With r2SCAN, we obtain for MnFeRuSn (I4̄m2) a bulk modulus of 149 GPa.
Calculations on FrAcPo2 (Fm-3m) with r2SCAN+rVV10 yield a bulk modulus of 36 GPa.
With r2SCAN+U, we obtain for Mg₅V₃O₈ (R3̄m) a bulk modulus of 173 GPa.
Calculations on Mn₃Co₄Ga (I4/mmm) with r2SCAN yield a bulk modulus of 198 GPa.
With PBEsol, we obtain for Mn₂Ga (I4/mmm) a bulk modulus of 199 GPa.
Calculations on ScTi₄Co₃Pd₁₂ (R3m) with r2SCAN yield a bulk modulus of 183 GPa.
With r2SCAN, we obtain for Si2OI6 (R-3) a bulk modulus of 2 GPa.
With r2SCAN, we obtain for La₂TiO₅ (Cmc2₁) a bulk modulus of 88 GPa.
With r2SCAN, we obtain for Mn₂MoSi (Fm3̄m) a bulk modulus of 285 GPa.
Calculations on AlMoO₃ (P6₃/mmc) with r2SCAN+U yield a bulk modulus of 217 GPa.
With r2SCAN, we obtain for Ta4V13W2CrB16 (I4/m) a bulk modulus of 269 GPa.
Calculations on LaCrO₃ (Pnma) with r2SCAN+U yield a bulk modulus of 185 GPa. In the lab, it shows a bulk modulus of 188 GPa (high-pressure neutron powder diffraction at room temperature).
Calculations on LuScCr₄Si₄ (P4/mmm) with r2SCAN yield a bulk modulus of 105 GPa.
Calculations on Zr₃NS₄O₁₇F₅ (P1) with r2SCAN yield a bulk modulus of 24 GPa.
Calculations on Sc₂ZnAl₃ (Fmmm) with r2SCAN yield a bulk modulus of 89 GPa.
With r2SCAN, we obtain for NbMn₃Ir₅ (R3) a bulk modulus of 231 GPa.
Calculations on LiMo₃Se₃ (P3̄) with r2SCAN+rVV10 yield a bulk modulus of 36 GPa.
With r2SCAN, we obtain for ScMnC₂ (P6₃/mmc) a bulk modulus of 175 GPa.
Calculations on NaMg₂Cr₂F₁₄ (C2/m) with r2SCAN+U yield a bulk modulus of 36 GPa.
Calculations on Co₁₃Pt₃ (Imm2) with r2SCAN yield a bulk modulus of 220 GPa.
Calculations on TiFeAl (Imma) with r2SCAN yield a bulk modulus of 130 GPa.
Calculations on Co₃Rh (P6₃/mmc) with r2SCAN yield a bulk modulus of 233 GPa.
Calculations on Bi₂Se₃ (Fddd) with r2SCAN+D4 yield a bulk modulus of 28 GPa. Measurements on Bi2Se3 (R-3m) find a bulk modulus of 32.9 GPa (powder, equation-of-state fit).
Calculations on Ti₄GeSi₇ (P1̄) with r2SCAN yield a bulk modulus of 132 GPa.